Simulation summary

Measurements on unstrained V (Im-3m) find a band gap of 0 eV (a metal, no gap). Calculations on vanadium metal (Im$\bar{3}$m, No. 229) (+1.5% isotropic strain within the (110) plane) with GGA-PBEsol yield a calculated band gap E$_{g}$ of 0.00 eV.
With GGA-PBEsol, we obtain for ScInN$_{2}$ (P$\bar{4}$m2, No. 115) (-2% isotropic strain within the (001) plane) a Hill-averaged shear modulus G$_{H}$ of 40.45 GPa, an isotropic Young's modulus in the Voigt–Reuss–Hill (VRH) scheme of 111.3 GPa, a c$_{11}$ of 244.3 GPa, a c$_{12}$ of 75.48 GPa and a c$_{13}$ of 128.0 GPa.
With GGA-PBE, we obtain for anti-NiAs-type niobium(III) nitride (+1% isotropic strain within the (0001) plane) an electronic density of states near the Fermi level (within about 0.2 eV) of 0.218 states/eV per atom, an average Fermi velocity of 4.572 10⁵ m/s, an elastic strain energy of 4.394 meV atom⁻¹ and a mean in-plane stress (negative in compression) of 6.810 GPa.
Calculations on SnPbTe$_{2}$ (P4/mmm, No. 123) with GGA-PBE yield an atomic volume of 34.1 Å3/atom.
In the lab, NaYS2 (R-3m) shows a highest zone-centre phonon of 279 cm⁻¹ (powder, Raman). With GGA-PBEsol, we obtain for sodium yttrium sulfide (R$\bar{3}$m, No. 166) (remark: without LO-TO splitting) a maximum zone-center phonon frequency (no LO-TO splitting) of 272 1/cm.
With GGA-PBEsol, we obtain for Hf$_{2}$TiC$_{3}$ (P$\bar{3}$m1, No. 164) a formation energy from the elements of -0.94 eV/atom.
Measurements on Sb (A7, R-3m) at ambient pressure find a density of 6.62 g/cm³. Measurements on Sb (R-3m) at ambient pressure find a = 4.308, c = 11.274 Å (diffraction). Calculations on rhombohedral elemental antimony (R$\bar{3}$m, No. 166) (under 2 GPa pressure) with GGA-PBEsol yield a unit cell dimension a of 4.280 Å, a cell length c of 10.81 Å, a ρ$_{calc}$ of 7.076 g/cm³, a ⟨d$_{NN}$⟩ of 2.913 Å, a shortest Sb nearest-neighbour distance of 2.913 Å and a maximum first-shell bond length around antimony of 3.218 Å.
Experiment gives unstrained AuIn2 (Fm-3m) a density of 10.3 g/cm³. With GGA-PBEsol, we obtain for blue gold (AuIn$_{2}$) (-0.5% uniaxial strain parallel to [001]) a ρ$_{calc}$ of 10.12 g/cm³, a ⟨d$_{NN}$⟩ of 2.833 Å, a shortest Au nearest-neighbour distance of 2.833 Å, a maximum first-shell bond length around gold of 2.833 Å and an average transverse strain of 0.220 %.
With GGA-PBEsol, we obtain for WTiC (Cmmm) (on the lattice of HfTiC) a ⟨d$_{NN}$⟩ of 2.148 Å and a mean distance between the tungsten site and the 3 closest atoms of 2.254 Å.
In the lab, HfNiSn (F-43m) shows a = 6.084 Å (diffraction) and a density of 10.5 g/cm³ (AgAsMg type, powder, X-ray density). With GGA-PBEsol, we obtain for half-Heusler hafnium nickel stannide a unit cell dimension a of 6.034 Å, a ρ$_{calc}$ of 10.76 g/cm³, a ⟨d$_{NN}$⟩ of 2.613 Å and an average distance between Hf and its 4 nearest neighbours of 2.613 Å.
Calculations on nickel monoaluminide (P4/mmm, No. 123) (lattice parameters set to TiAl values) with EAM (force field) yield a lowest optical-branch frequency at the BZ center (negative for an imaginary mode) of 92.37 1/cm.
Calculations on rock-salt zirconium(III) nitride with WC yield an electronic density of states near the Fermi level (within about 0.4 eV) of 0.321 states/eV per atom.
Calculations on ZrTi$_{2}$N$_{3}$ (I4/mmm, No. 139) with GGA-PBEsol yield a unit cell dimension a of 3.078 Å, a cell length c of 13.01 Å, a ρ$_{calc}$ of 6.172 g/cm³ and a ⟨d$_{NN}$⟩ of 2.085 Å.
In the lab, HgS (F-43m) at ambient pressure shows a volume of 25.05 Å³/atom (diffraction). With SevenNet-0 (machine-learned potential), we obtain for zinc-blende mercury(II) sulfide (under 2 GPa pressure) an atomic volume of 26.1 Å3/atom.
In the lab, PtAl (cubic chiral B20 (FeSi type), P213) at ambient pressure shows a resistivity of 51 μΩ cm (single crystal, 300 K, electrical transport). Calculations on B20 PtAl (P213) (at 3 GPa) with GGA-PBEsol yield an electrical resistivity at 300 K of 23.6 μΩ-cm.
With mBJ, we obtain for Na2O (Fm-3m) an average electron effective mass of 0.55 m_0.
Calculations on HfZrCO (P4/mmm, No. 123) with r²SCAN yield an electronic density of states near the Fermi level (within about 0.2 eV) of 0.347 states/eV per atom, an average Fermi velocity of 7.791 10⁵ m/s, a Hill-averaged shear modulus G$_{H}$ of 135.0 GPa, an isotropic Young's modulus in the Voigt–Reuss–Hill (VRH) scheme of 340.6 GPa, a c$_{11}$ of 386.1 GPa and a c$_{12}$ of 221.0 GPa.
With GGA-PBEsol, we obtain for TiRuPtSi$_{2}$ (I$\bar{4}$m2, No. 119) a calculated band gap E$_{g}$ of 0.00 eV.
Calculations on HfAu2Ga (Fm-3m) with GGA-PBEsol yield a ρ$_{calc}$ of 15.25 g/cm³, a ⟨d$_{NN}$⟩ of 2.832 Å, a unit cell dimension a of 6.540 Å and a mean distance between the gallium site and the 8 closest atoms of 2.832 Å.
Calculations on InAlN$_{2}$ (P3m1, No. 156) with r²SCAN yield an atomic volume of 12.9 Å3/atom.
With GGA-PBEsol, we obtain for InGa$_{3}$Sb$_{4}$ (P$\bar{4}$m2, No. 115) a Hill-averaged shear modulus G$_{H}$ of 25.86 GPa, an isotropic Young's modulus in the Voigt–Reuss–Hill (VRH) scheme of 65.95 GPa, a c$_{11}$ of 86.27 GPa, a c$_{12}$ of 23.50 GPa, a c$_{13}$ of 36.55 GPa and a c$_{33}$ of 74.15 GPa.
As measured, unstrained Zr (α hcp, P63/mmc) has a resistivity of 40 μΩ cm. With r²SCAN, we obtain for hcp zirconium (+1% isotropic strain within the (0001) plane) an electrical resistivity at 300 K of 46.6 μΩ-cm.
With LAK, we obtain for Mg$_{3}$LuSc$_{2}$ (P$\bar{3}$m1, No. 164) a calculated band gap E$_{g}$ of 0.00 eV.
With PET-OMAD-S (machine-learned potential), we obtain for Ga2NP (R3m) a c$_{44}$ of 53.11 GPa, a ν$_{VRH}$ of 0.279, an empirically predicted hardness H$_{V}$ of 8.469 GPa, a v$_{L}$ (polycrystal) of 6.087 km s⁻¹, a polycrystalline shear wave velocity of 3.368 km s⁻¹ and an elastic Debye temperature θ$_{D}$ of 448.2 K.